Ca3NbPd12 in P4/mmm | DFT (r2SCAN) | V/N 16.6 Å³ per atom
CaAg2US4 in Cm | DFT (r2SCAN) | V/N 22.3 Å³ per atom
Ta3PdAu in I4mm | DFT (r2SCAN) | V/N 17.1 Å³ per atom
La2CoScO6 in Fm-3m | r²SCAN+U | V/N 11.9 Å³ per atom
CaLaRu6B4 in Pmmm | DFT (r2SCAN) | V/N 13.3 Å³ per atom
CrPuO3 in Pnma | r²SCAN+U | V/N 11.5 Å³ per atom
MnRu in Pm-3m | DFT (r2SCAN) | V/N 13.4 Å³ per atom
Cs2CaCrI6 in C2/m | r²SCAN+U+rVV10 | V/N 42.2 Å³ per atom
YPt8P2 in C2/m | DFT (r2SCAN) | V/N 16.2 Å³ per atom
YbBiGeO5 in Pbca | DFT (r2SCAN) | V/N 13.8 Å³ per atom; vs lab value: volume = 13.94 Å³/atom (295 K, diffraction)
CsMnThS3 in Cmcm | r²SCAN+rVV10 | V/N 28.0 Å³ per atom
Zr2MoIr in P4/mmm | DFT (r2SCAN) | V/N 18.0 Å³ per atom
CaBeSi2O6 in C2/c | DFT (r2SCAN) | V/N 11.6 Å³ per atom
ordered Ba1.5Ca0.5Pd in C2/m | r²SCAN+rVV10 | V/N 41.1 Å³ per atom
GdCo2CmO6 in Pmc2_1 | r²SCAN+U | V/N 10.7 Å³ per atom
Rb2HgF8 in C2/m | DFT (r2SCAN) | V/N 18.5 Å³ per atom